Computed values

formula	space group	experiment	method	remark	result
VTiSi	F-43m	-	GGA-PBEsol	-	density of states within about 0.2 eV of the Fermi level 1.077 states/eV per atom; mean Fermi velocity 3.231 10⁵ m/s; spin polarisation near the Fermi level -27.89 %; largest spin moment on one atom 2.128 μB
LuAl3O6	R-3	-	SevenNet-l3i5+D3(BJ) (machine-learned potential)	-	bulk modulus 200 GPa
Ca3In	Fm-3m	-	GGA-PBEsol	without LO-TO splitting	highest zone-center phonon frequency 186 cm⁻¹
WMoSe4	P-6m2	Mo0.5W0.5Se2 (monolayer, P63/mmc): optical gap = 1.65 eV (monolayer, 12 K, photoluminescence)	HSE06@PBE	-	calculated band gap 1.32 eV
SnGe2SiO8	C2/m	-	r²SCAN	-	volume 9.6 Å³ per atom
HfNbO4	P-4m2	-	SevenNet-0 (machine-learned potential)	without LO-TO splitting	highest zone-center phonon frequency 553 cm⁻¹
Ga2AlAs3	Imm2	-	HSE06@PBE	-	calculated smallest direct gap 1.620 eV
AgAu7	Fm-3m	-	PET-OMat-S (machine-learned potential)	-	longitudinal speed of sound in a polycrystal 2.860 km/s; transverse speed of sound in a polycrystal 0.773 km/s; elastic Debye temperature 100.4 K